PbGe2F6 in #12
functional: DFT (LDA)
mean atomic volume: 15.6 Å3/atom

Sn3Pb5Se8 in #166
functional: DFT (r2SCAN)
mean atomic volume: 28.7 Å3/atom

Zn3HgTe4 in #160
functional: hybrid DFT (HSE06)
mean atomic volume: 30.5 Å3/atom

BiVNb2 in #123
functional: DFT-PBEsol
mean atomic volume: 18.2 Å3/atom

Re3Ta in #10
functional: PET-MAD-S 1.6 (machine-learned potential)
mean atomic volume: 15.4 Å3/atom

Si2Ge3 in #74
functional: DFT-PBEsol
mean atomic volume: 21.6 Å3/atom

SnGe3SeTe3 in Pm, -0.5% biaxial strain in the (001) plane
functional: r2SCAN+rVV10+SOC
mean atomic volume: 28.1 Å3/atom

Heusler GaCo2Fe, biaxial ε∥ = +0.8%, (001) plane
functional: DFT (r2SCAN)
mean atomic volume: 11.5 Å3/atom
experiment: unstrained GaCo2Fe (Fm-3m): volume 11.80 Å³/atom (diffraction)